Computed values

Formula	Space group	System	Functional	Remark	Result	experiment
cubic LiCaAgAl	F-43m	-	SevenNet-l3i5 (machine-learned potential)	-	heat of formation -0.22 eV per atom	-
ordered W0.75Mo0.25S1.75Te0.25	-	free-standing 2D crystal, under an in-plane biaxial strain of +1.2%	GFN1-xTB (tight binding)	-	hole conductivity effective mass (directional harmonic mean) 1.465 m₀; energy relative to the unstrained structure 3.203 meV/atom; mean in-plane 2D stress (positive = tensile) 1.376 N/m	-
monoclinic HfMn9O20	C2/m	-	PBE+U	-	highest spin magnetic moment among all atomic sites 3.190 μ_B	-
cubic Zr6NiZn	Pm-3	-	DFT-PBE	-	density of states within about 0.2 eV of the Fermi energy 1.286 states/eV per atom	-
rhombohedral ordered Sn0.6Ge0.2Si0.2	R3m	under biaxial strain of -3% in the (0001) plane, other dimensions fixed	PET-OMat-S (machine-learned potential)	-	energy relative to the unstrained structure 20.38 meV/atom; mean in-plane stress (negative in compression) -3.792 GPa	-
tetragonal Fe2Si5	P4/mmm	under biaxial strain of -3% in the (001) plane	DFT-PBE	-	V/N 12.6 Å3/atom	-
tetragonal Ca2TiRuO6	P4/mmm	-	r2SCAN+rVV10	-	density of states within about 0.2 eV of the Fermi energy 0.154 states/eV per atom; spin polarization near EF -91.40 %	-
cubic ZrZn3	Pm-3m	lattice parameters set to TiZn3 values	SevenNet-0 (machine-learned potential)	-	bulk modulus B 137 GPa	-
rhombohedral In6GaSb7	R3m	-	DFT-PBE	-	a-axis length 4.652 Å; length of lattice vector c 79.76 Å; ρ 5.367 g/cm3; mean nearest-neighbour distance 2.832 Å; shortest bond length from Ga to its first coordination sphere 2.702 Å; largest Ga–ligand distance in the first coordination shell 2.799 Å	-
tetragonal ordered Mg0.2Cd0.8O	I-4	-	DFT-PBEsol	doubtful: the gap is so narrow that the bands may be inverted	hole conductivity effective mass (directional harmonic mean) 0.187 m₀	-
orthorhombic YVCoAu	Amm2	-	DFT-PBE	-	heat of formation -0.05 eV per atom	-
trigonal InScO3	P3m1	lattice parameters set to LuScO3 values	DFT (LDA)	-	hole conductivity effective mass (directional harmonic mean) 1.192 m₀	-
monoclinic ordered Si2.5Ge0.5N4	Pm	-	GFN1-xTB (tight binding)	-	effective mass of electrons 0.70 m₀	-
L10 PtNi	P4/mmm	at 8 GPa	MEAM (force field)	without LO-TO splitting	top zone-centre optical mode 261 cm-1	-
fcc nickel hydride	-	-	DFT (r2SCAN)	-	V/N 6.2 Å3/atom	-
rhombohedral In2B3Sb5	R3m	-	DFT-PBEsol	-	V/N 23.2 Å3/atom	-
GaS	-	sheet	HSE06@PBE	-	calculated direct band gap 3.400 eV	-
trigonal ordered AlP0.5As0.5	P3m1	-	DFT (LDA)	-	frequency of the lowest Γ-point optical mode (negative values denote imaginary frequencies) 49.13 cm-1; mean electronic dielectric constant ε∞ 8.862; long-wavelength index of refraction (isotropic average) 2.977; birefringence (ne − no) -0.001	-
CaHoPd2	Fm-3m	+1.5% biaxial strain in the (001) plane	DFT-PBE	not the ground state; doubtful	D(EF) 7.838 states/eV per atom	-
orthorhombic Cd2ZnS2Se	Imm2	-	DFT-PBE	-	V/N 25.3 Å3/atom	-
rutile titanium dioxide	P42/mnm	under biaxial strain of +2.4% in the (110) plane, other dimensions fixed	rigid-ion Morse (force field)	-	energy relative to the unstrained structure 20.37 meV/atom; mean in-plane stress (negative in compression) 12.23 GPa	-
ferroelectric lithium tantalate	-	-1.5% strain applied along the [11-20] axis	DFT (r2SCAN)	-	V/N 10.4 Å3/atom	unstrained LiTaO3 (R3c): volume 10.57 Å³/atom (293 K, diffraction)
cubic lanthanum hexaboride	Pm-3m	under biaxial strain of -1.5% in the (001) plane	DFT-PBEsol	-	V/N 9.8 Å3/atom	unstrained LaB6 (Pm-3m): volume 10.26 Å³/atom (diffraction)
rhombohedral LaSc2BO6	R32	-	DFT-PBE	-	calculated bandgap energy 3.40 eV	-
CdMnSe2	Pm	+2% biaxial strain in the (100) plane	PBE0	-	calculated bandgap energy 2.78 eV	-
orthorhombic Ti2VCo3Si3	Amm2	-	DFT-PBE	-	highest spin magnetic moment among all atomic sites 0.540 μ_B	-
GeBi3SbSe7	P3m1	-	optB88-vdW	doubtful: the gap is so narrow that the bands may be inverted	hole conductivity effective mass (directional harmonic mean) 0.155 m₀	-
hexagonal mercury sulfide	P63mc	initial space group P63mc, form 1	DFT (r2SCAN)	-	polycrystalline shear modulus in the Voigt-Reuss-Hill approximation 14.51 GPa; Young's modulus (Voigt–Reuss–Hill average) 40.17 GPa; elastic tensor component C11 78.46 GPa; elastic tensor component C12 51.35 GPa; elastic tensor component C13 42.60 GPa; elastic tensor component C33 88.81 GPa	-
orthorhombic Co2PtPd	Cmmm	antiferromagnetic order between adjacent (010) planes	DFT-PBE	-	V/N 13.4 Å3/atom	-
triclinic CuMnO2	P-1	under biaxial strain of +4.5% in the (001) plane, other dimensions fixed	DFT-PBEsol	doubtful	hole conductivity effective mass (directional harmonic mean) 3.722 m₀	-
rhombohedral BiSbSeTe2	R3m	-	HSE06@PBE	doubtful: the gap is so narrow that the bands may be crossed or inverted	calculated bandgap energy 0.04 eV	-
CuPt-ordered In0.5Ga0.5P	-	-	GFN1-xTB (tight binding)	without LO-TO splitting	top zone-centre optical mode 344 cm-1	In0.5Ga0.5P (alloy, F-43m): highest zone-centre phonon 372 cm⁻¹ (infrared transmission)